DFT results

formula & symmetry & system & method & remark & result & measured \\
\hline
polar orthorhombic (Pca21) Hf$_{0.5}$Zr$_{0.5}$O$_2$ with N on 3.12% of the anion sites and compensating vacancies on 1.56% of the O sites & - & (111) thin film under 0% biaxial strain, one quasirandom Hf$_{16}$Zr$_{16}$O$_{61}$N$_2$ supercell & r2SCAN+rVV10 & not checked against measurements & a lattice parameter 5.255 angstrom; cell length b 5.043 angstrom; cell length c 5.081 angstrom & - \\
polar orthorhombic (Pca21) HfO$_2$ with Ca on 3.12% of the cation sites and Mo on 3.12% of the cation sites & - & fully relaxed, single Hf$_{30}$CaMoO$_{64}$ SQS & DFT-HSE06 & not checked against measurements & a lattice parameter 5.259 angstrom; cell length b 5.039 angstrom; cell length c 5.070 angstrom & - \\
planar-constrained hexagonal h-ZnO with 25% of the cations replaced by Be & - & wz (0001) in-plane lattice, ε$_∥$ = -1%, 1 SQS, Zn$_{36}$Be$_{12}$O$_{48}$ & DFT-PBEsol & not checked against measurements & a lattice parameter 3.061 angstrom; cell length c 5.285 angstrom & - \\
Sr/Si co-doped zinc-blende AlN (12.5% Sr and 12.5% Si, as fractions of cation sites) & - & fully relaxed, single Al$_{36}$Sr$_6$Si$_6$N$_{48}$ SQS & DFT-r2SCAN & not checked against measurements & a lattice parameter 4.483 angstrom & - \\
wurtzite ZnS with 25% Ca on the cation sublattice & - & fully relaxed, single Zn$_{36}$Ca$_{12}$S$_{48}$ SQS & r2SCAN+rVV10 & not checked against measurements & a lattice parameter 3.964 angstrom; cell length c 6.275 angstrom & - \\
Sb-doped rocksalt AlN with 8.33% of the cation sites substituted & - & fully relaxed, single Al$_{44}$Sb$_4$N$_{48}$ SQS & r2SCAN+rVV10 & not checked against measurements & a lattice parameter 4.149 angstrom & - \\
planar-constrained layered hexagonal phase of Al$_{0.75}$Sc$_{0.25}$N with 2.08% of the cations replaced by Be and 2.08% of the anions by O & - & fully relaxed, single Al$_{35}$Sc$_{12}$BeN$_{47}$O SQS & DFT-PBEsol & not checked against measurements & a lattice parameter 3.394 angstrom; cell length c 4.244 angstrom & - \\
rutile TiO2 with 2 Ga for Ti and 1 O vacancy in 8 formula units & - & lowest arrangement found, (110) film clamped to the lattice of IrO2, space group P1, the ideal rutile cell's axes a ≤ b & r2SCAN+rVV10 & not checked against measurements; for one orientation of the dopants; the film keeps a shear from its dopants' order & unit cell parameter a 4.463 angstrom; unit-cell dimension b 4.488 angstrom; unit-cell dimension c 3.161 angstrom & - \\
polar orthorhombic (Pca21) Hf$_{0.5}$Zr$_{0.5}$O$_2$ with Sr on 6.25% of the cation sites and Ta on 12.5% of the cation sites & - & fully relaxed, single Hf$_{13}$Zr$_{13}$Ta$_4$Sr$_2$O$_{64}$ SQS & DFT (LDA) & not checked against measurements & a lattice parameter 5.205 angstrom; cell length b 5.008 angstrom; cell length c 5.057 angstrom & - \\
planar-constrained hexagonal h-ZnO with 8.33% of the cations replaced by Be & - & wz (0001) in-plane lattice, ε$_∥$ = -1%, 1 SQS, Zn$_{44}$Be$_4$O$_{48}$ & r2SCAN+rVV10 & not checked against measurements & a lattice parameter 3.146 angstrom; cell length c 5.064 angstrom & - \\
perovskite polymorph of GdScO$_3$ & - & P21/c phase, (111) film, biaxial strain of -2%, a ≤ b ≤ c in pseudocubic notation & DFT-PBEsol & not checked against measurements & unit cell parameter a 3.866 angstrom; unit-cell dimension b 3.947 angstrom; unit-cell dimension c 3.947 angstrom; V$_{cell}$/Z 60.14 Å^3; average cation–anion–cation bond angle between linked octahedra 141.1 degrees; maximum lattice angle deviation from 90° 2.5 degrees & - \\
dimolybdenum carbide & #60 & ζ-Fe$_2$N prototype, c intermediate between a and b (a < c < b) & DFT-PBEsol & - & unit-cell parameter a 4.707 angstrom; unit cell dimension b 6.009 angstrom; cell length c 5.179 angstrom & a = 4.733, b = 6.029, c = 5.205 Å (orthorhombic beta phase, 300 K, Pbcn setting, powder XRD, on the paper's own axes) \\
GaN:Ca,Nb (16.7 and 8.33 cat%, respectively), layered hexagonal structure with the layers fixed flat & - & fully relaxed, single Ga$_{36}$Ca$_8$Nb$_4$N$_{48}$ SQS & DFT-r2SCAN & not checked against measurements & a lattice parameter 3.463 angstrom; cell length c 4.671 angstrom & - \\
zincblende Al$_{0.75}$Sc$_{0.25}$N with 2.08% of the anion sites occupied by P & - & fully relaxed, single Al$_{36}$Sc$_{12}$PN$_{47}$ SQS & r2SCAN+rVV10 & not checked against measurements & a lattice parameter 4.511 angstrom & - \\
zinc blende Al0.75Sc0.25N with Ca on 8.33% of the cation sites and Ti on 8.33% of the cation sites & - & stress-free, one quasi-random Al28Sc12Ti4Ca4N48 cell & DFT (LDA) & not checked against measurements & a lattice parameter 4.539 angstrom & - \\
perovskite SrHfO3 with 2 Gd for Sr and 1 Sr vacancy in 8 formula units & - & lowest arrangement found, stress-free, space group Pm, pseudocubic axes a ≤ b ≤ c & DFT (LDA) & not checked against measurements & unit cell parameter a 3.983 angstrom; unit-cell dimension b 4.008 angstrom; unit-cell dimension c 4.020 angstrom; V$_{cell}$/Z 64.17 Å^3; average cation–anion–cation bond angle between linked octahedra 152.2 degrees; maximum lattice angle deviation from 90° 1.0 degrees & - \\
Be/Zr co-doped zinc-blende AlN (16.7% Be and 16.7% Zr, as fractions of cation sites) & - & fully relaxed, single Al$_{32}$Be$_8$Zr$_8$N$_{48}$ SQS & DFT-PBEsol & not checked against measurements & a lattice parameter 4.415 angstrom & - \\
rock-salt ZnO co-doped with 8.33 at.% Na and 8.33 at.% Ga (cation basis) & - & fully relaxed, single Zn$_{40}$Na$_4$Ga$_4$O$_{48}$ SQS & DFT-PBEsol & not checked against measurements & a lattice parameter 4.279 angstrom & - \\
anatase TiO2 with 1 Y for Ti and 1 interstitial Li in 16 formula units & - & lowest arrangement found, stress-free, space group P1, the ideal anatase cell's axes a ≤ b & DFT (LDA) & not checked against measurements & unit cell parameter a 3.778 angstrom; unit-cell dimension b 3.794 angstrom; unit-cell dimension c 9.530 angstrom; V$_{cell}$/Z 34.15 Å^3; maximum lattice angle deviation from 90° 0.1 degrees & - \\
rock-salt AlN co-doped with 12.5 at.% Ca and 12.5 at.% Sn (cation basis) & - & fully relaxed, single Al$_{36}$Ca$_6$Sn$_6$N$_{48}$ SQS & DFT-PBEsol & not checked against measurements & a lattice parameter 4.241 angstrom & - \\
rock-salt AlN co-doped with 4.17 at.% Sr and 4.17 at.% Ti (cation basis) & - & fully relaxed, single Al$_{44}$Sr$_2$Ti$_2$N$_{48}$ SQS & DFT-PBEsol & not checked against measurements & a lattice parameter 4.117 angstrom & - \\
HfO$_2$:N,H in the polar Pca21 orthorhombic phase, 1.56% N and 1.56% H anion-site substitution & - & Hf$_{32}$O$_{62}$NH cell at its equilibrium lattice parameters & DFT (LDA) & not checked against measurements & a lattice parameter 5.179 angstrom; cell length b 4.977 angstrom; cell length c 5.004 angstrom & - \\
zinc blende AlN with P on 4.17% of the anion sites & - & stress-free, Al48P2N46 cell & DFT (LDA) & not checked against measurements & a lattice parameter 4.386 angstrom & - \\
layered hexagonal (held flat) AlN with O on 6.25% of the anion sites and compensating vacancies on 2.08% of the cation sites & - & clamped to the wurtzite phase's (0001) plane at +1% biaxial strain, Al47N45O3 cell & DFT (LDA) & not checked against measurements & a lattice parameter 3.120 angstrom; cell length c 4.286 angstrom & - \\
La-doped zinc-blende ZnO (8.33% of cation sites) with 4.17% compensating cation vacancies & - & fully relaxed, single Zn$_{42}$La$_4$O$_{48}$ SQS & DFT (LDA) & not checked against measurements & a lattice parameter 4.538 angstrom & - \\
(Ti, C)-codoped rock-salt Al$_{0.67}$Sc$_{0.33}$N with 8.33% of the cations replaced by Ti and 8.33% of the anions by C & - & fully relaxed, single Al$_{28}$Sc$_{16}$Ti$_4$C$_4$N$_{44}$ SQS & r2SCAN+rVV10 & not checked against measurements & a lattice parameter 4.243 angstrom & - \\
rock-salt GaN co-doped with 25 at.% Be and 25 at.% Si (cation basis) & - & fully relaxed, single Ga$_{24}$Be$_{12}$Si$_{12}$N$_{48}$ SQS & r2SCAN+rVV10 & not checked against measurements & a lattice parameter 4.113 angstrom & - \\
wurtzite GaN co-doped with Sr (25% of cation sites) and Ti (25% of cation sites) & - & fully relaxed, single Ga$_{24}$Sr$_{12}$Ti$_{12}$N$_{48}$ SQS & DFT-PBEsol & not checked against measurements & a lattice parameter 3.409 angstrom; cell length c 5.343 angstrom & - \\
layered hexagonal (held flat) AlN with Zn on 8.33% of the cation sites and Zr on 8.33% of the cation sites & - & clamped to the wurtzite phase's (0001) plane at -1% biaxial strain, one quasi-random Al40Zn4Zr4N48 cell & r2SCAN+rVV10 & not checked against measurements & a lattice parameter 3.133 angstrom; cell length c 4.611 angstrom & - \\
Zn/Ge co-doped zinc-blende GaN (16.7% Zn and 16.7% Ge, as fractions of cation sites) & - & fully relaxed, single Ga$_{32}$Zn$_8$Ge$_8$N$_{48}$ SQS & r2SCAN+rVV10 & not checked against measurements & a lattice parameter 4.493 angstrom & - \\
AlN:Be,Hf (12.5 and 12.5 cat%, respectively), layered hexagonal structure with the layers fixed flat & - & fully relaxed, single Al$_{36}$Be$_6$Hf$_6$N$_{48}$ SQS & r2SCAN+rVV10 & not checked against measurements & a lattice parameter 3.305 angstrom; cell length c 4.270 angstrom & - \\
BaZrO$_3$ (perovskite, 8 f.u. cell, 1 Ga in place of Zr, 1 F in place of O) & - & most stable configuration found, fully relaxed, P1 symmetry, pseudocubic a ≤ b ≤ c & DFT-PBEsol & not checked against measurements; its symmetry isn't settled & unit cell parameter a 4.141 angstrom; unit-cell dimension b 4.141 angstrom; unit-cell dimension c 4.193 angstrom; V$_{cell}$/Z 71.91 Å^3; average cation–anion–cation bond angle between linked octahedra 173.6 degrees & - \\